Simulation summary

Crystal; Symmetry; System; experiment; Functional; Remark; Result
monoclinic ordered In0.75Ga0.25Te; Pm; two-dimensional structure, 1 layer; -; LDA; -; electron effective mass m* 0.16 m0
hexagonal TaNb6P7; P-6m2; neutral P vacancy (V_P) (site 1 of 4), 42-atom cell, from the pure elements; -; SevenNet-0 (machine-learned potential); -; E_f 2.8 eV
B20 RuSi; -; substitutional Fe on the Ru site (Fe_Ru), 1 in 32; -; GGA-PBE; -; ΔE_sub 0.4 eV
hexagonal InS; P-6m2; two-dimensional structure, 3 layers; -; rev-vdW-DF2; -; electron affinity 5.1 eV
V2Cl2FBr3; -; two-dimensional structure; -; HSE03; doubtful; electron affinity 5.2 eV
monoclinic ordered Hg0.25Zn0.75Te; Cm; -; -; r²SCAN; -; average volume per atom 30 Å³ per atom
monoclinic ordered MoS1.25Se0.75; Pm; -; -; GW (G0W0@PBEsol); -; computed E_g 1.0 eV
3R-MoTe2; R3m; two-dimensional structure, 3 layers; MoTe2 (P63/mmc): electron affinity = 4.14 eV (film, 5.6 nm, UPS valence edge combined with the Tauc gap); LDA; doubtful; electron affinity 4.2 eV
hexagonal WVSe2Te2; P-6m2; substitutional I on the Te site (I_Te), 1 in 8; -; r²SCAN; -; "DOS within ~0.4 eV of E_F 0.210 states/eV per atom; DOS spin polarization near E_F -36.40 %; total spin magnetic moment of the cell 3.003 μ_B; maximum local spin moment 1.191 μ_B"
MgO (001); -; 12.8 Å film; MgO (Fm-3m): electron affinity = 1 eV; GGA-PBE; -; electron affinity 1.6 eV
monoclinic VRuO4; P21/c; -; -; SevenNet-0 (machine-learned potential); without LO-TO splitting; ω_max(Γ) 511 cm^-1
skippenite (Bi2Se2Te); R-3m; substitutional As on the Te site (As_Te), 14.3% As; -; PBE+D3(BJ); -; "lattice parameter a 4.202 Å; c-axis length 28.80 Å; mean dopant–neighbour distance over the 6 closest atoms 3.038 Å; per-atom volume change ΔV/V_0 -1.367 %"
tetragonal HfZrGe2S2; P4mm; substitutional Br on the S site (Br_S) (next to 4 Hf and 1 Zr), 1 in 8; -; revPBE; -; DOS within ~0.4 eV of E_F 0.244 states/eV per atom
LaMnSi2; Cmcm; (001) surface, 4.0 Å film; -; r2SCAN+rVV10; -; work function Φ 3.5 eV
monoclinic TaTi2SnSe8; P2/m; neutral Se vacancy (V_Se) (site 3 of 4), 24-atom cell; -; optB88-vdW; -; DOS within ~0.4 eV of E_F 0.528 states/eV per atom
WVS3Se; P3m1; neutral V vacancy, 24-atom cell, from the pure elements; -; r²SCAN; doubtful: it includes the strain energy of another functional's geometry; E_f 5.9 eV